Zr₄C₃N (space group P4/mmm) / DFT (PBEsol) (remark: without LO-TO splitting) / top zone-centre optical mode 580 cm^-1
NaLiGa2Te4 (space group I-4) / DFT (r2SCAN) / calculated direct gap Eg,dir 2.071 eV
BaMg₂O₃ (space group Immm), at 8 GPa / r2SCAN+D3(BJ) (remark: without LO-TO splitting) / top zone-centre optical mode 599 cm^-1
CsCl-type CoGa, -1% uniaxial strain along [001] / DFT (PBEsol) (remark: without LO-TO splitting) / top zone-centre optical mode 245 cm^-1
CsCl-type CaO / DFT (PBEsol) (remark: without LO-TO splitting) / top zone-centre optical mode 140 cm^-1 [experiment: CaO (Fm-3m): highest zone-centre phonon = 311 cm⁻¹]
YHf₂Al₆ (space group P6/mmm) / hybrid DFT (HSE06) / compression modulus 104 GPa
Zr₆Cr₃Ir₂Pd (space group Cmmm) / DFT (r2SCAN) / density 9.328 g/cm³ / mean NN distance 2.831 angstrom / lattice parameter a 4.647 angstrom / cell length b 13.92 angstrom / c-axis lattice parameter 6.572 angstrom / average of the 14 shortest interatomic distances from the Pd site 3.041 angstrom
As4SeS3Cl4 (space group Cm) / HSE06+D3(BJ) / me* 0.47 m₀
LiLu2RuO6 (space group P21/c) / DFT (r2SCAN) (remark: doubtful) / me* 1.04 m₀
ordered In₀.₅Ga₀.₅P₀.₂₅Sb₀.₇₅ (space group R3m) / DFT (r2SCAN) / frequency of the lowest Γ-point optical mode (negative values denote imaginary frequencies) 31.87 cm^-1
TiSnTaSe₆ (space group P3m1), +1% biaxial strain in the (10-10) plane / rVV10 / N(E) within ~0.2 eV of EF 0.388 states/eV per atom / energy relative to the unstrained structure 1.194 meV per atom / average in-plane stress (tensile positive) 0.765 GPa
NbF₄ (space group I4/mmm), +2% uniaxial strain along [100] / hybrid DFT (HSE06) / calculated band gap 0.0 eV
Nb₄Cu₃ (space group P6/mmm) / DFT (PBEsol) / N(E) within ~0.2 eV of EF 0.912 states/eV per atom / Voigt–Reuss–Hill shear modulus 74.82 GPa / E_VRH 198.1 GPa / elastic modulus C11 284.2 GPa / elastic modulus C12 167.6 GPa / elastic modulus C13 102.7 GPa
orthorhombic CdP₂, -1.5% uniaxial strain along [010], other dimensions held / hybrid DFT (HSE06) / calculated band gap 2.1 eV [experiment: unstrained CdP2 (phase not stated): band gap = 1.93 eV (approximate)]
Yb₂ScInO (space group P4/mmm) / hybrid DFT (HSE06) / formation energy from the elements -1.4 eV per atom
SrTaP₂O₈ (space group C2/m) / DFT (r2SCAN) / frequency of the lowest Γ-point optical mode (negative values denote imaginary frequencies) 36.34 cm^-1